Computed values

Measurements on Li2Ga (Cmcm) find a = 4.562, b = 9.542, c = 4.364 Å (diffraction, on the paper's own axes). According to DFT-r2SCAN, Li2Ga in Cmcm (+1% uniaxial strain along [010]) has a lattice constant a of 4.507 Å, a lattice constant b of 9.476 Å, a lattice constant c of 4.310 Å, a density of 3.017 g/cm³, a mean distance to the nearest neighbour of 2.639 Å and a shortest distance from Ga to its first shell of neighbours of 2.587 Å.
At the LAK level, Na2Mg2PAs in P4mm (remark: doubtful: the cell isn't fully relaxed) shows a volume of 21.8 Å³ per atom.
At the HSE06+BSE level, Na4Br3Cl in Pm-3m shows a refractive index at 589 nm with excitons of 1.870.
When WSe2 (P63/mmc) is measured, the highest zone-centre phonon is 310 cm⁻¹ (resonant Raman scattering). According to rVV10, 2H-WSe2 in P63/mmc (remark: without LO-TO splitting) has a highest zone-center phonon of 290 cm⁻¹.
According to SevenNet-0 (machine-learned potential), CuSiAsSe in R3m has a volume of 21.3 Å³ per atom.
According to DFT-r2SCAN, Fr2RbBiF6 in Fm-3m has a formation energy of -2.81 eV per atom.
At the DFT-PBEsol level, Ti3MoC2N2 in P4mm (remark: without LO-TO splitting) shows a highest zone-center phonon of 653 cm⁻¹.
At the optB86b-vdW level, RaNiBr6 in R-3m shows a formation energy of -1.24 eV per atom.
Experimentally, SiC (hexagonal, P63mc) has a band gap of 2.86 eV (single crystal). At the DFT-HSE06 level, SiC in Imm2 shows a calculated band gap of 1.04 eV.
At the DFT-r2SCAN level, In5Sb3As2 in C2 shows a volume of 32.4 Å³ per atom.
At the DFT-PBEsol level, GaGeSb in R-3m shows a bulk modulus of 55 GPa.
According to DFT-r2SCAN, CaNbSbO6 in Cm has a density of 4.678 g/cm³, a mean distance to the nearest neighbour of 1.939 Å, a lattice constant a of 10.05 Å, a lattice constant b of 3.851 Å, a lattice constant c of 7.236 Å and a β of the conventional cell of 117.2 °.
According to WC, Ta3NbMo2 in P4/mmm has a density of states within about 0.2 eV of the Fermi level of 0.958 states/eV per atom.
According to DFT (LDA), SrMg2PAs in I4mm has a formation energy of -0.88 eV per atom.
According to PET-OMat-S (machine-learned potential), Ta2VFeCo2 in C2/m has a shear modulus (Hill average) of 89.32 GPa, a Young's modulus (Hill average) of 233.6 GPa, a highest zone-centre vibration of the computed cell of 342.4 cm⁻¹, an energy of mixing from Ta2VFe3 and Ta2VCo3 in the R-3m structure of -0.746 meV/atom, a Poisson's ratio (Hill average) of 0.308 and a longitudinal speed of sound in a polycrystal of 5.122 km/s.
According to PET-OMat-S (machine-learned potential), Hf2MoIn in P4/mmm has a formation energy of -0.22 eV per atom.
According to r²SCAN+rVV10, PtSnSb in Pmn21 has a volume of 23.2 Å³ per atom.
At the DFT-HSE06 level, WMoSn in I4/mmm shows a density of states within about 0.2 eV of the Fermi level of 0.224 states/eV per atom.
At the vdW-DF2 level, LaCuO2 in Pmma shows a calculated band gap of 0.69 eV.
According to DFT-r2SCAN, Pb3SnS4 in C2/m (-0.75% biaxial strain in the (001) plane) (remark: without LO-TO splitting) has a highest zone-center phonon of 236 cm⁻¹.
At the DFT (LDA) level, Zr2MoPt in Fm-3m shows a density of states within about 0.2 eV of the Fermi level of 0.451 states/eV per atom and a mean Fermi velocity of 4.474 10⁵ m/s.
At the DFT-PBEsol level, Sr3SSe2 in P-3m1 (at 1 GPa) shows a lowest optical phonon at the zone centre (negative if imaginary) of 83.39 cm⁻¹, a mean electronic relative permittivity of 5.277, a long-wavelength refractive index (mean over directions) of 2.297 and a birefringence (extraordinary less ordinary index) of -0.004.
In the lab, unstrained Si (Fd-3m) shows a volume of 20.02 Å³/atom (298 K, diffraction). According to DFT (LDA), hexagonal diamond Si (-2% biaxial strain in the (11-20) plane) has a volume of 19.2 Å³ per atom.
According to PET-OMAD-S (machine-learned potential), CuGaTeSe in Cc has a bulk modulus of 59 GPa.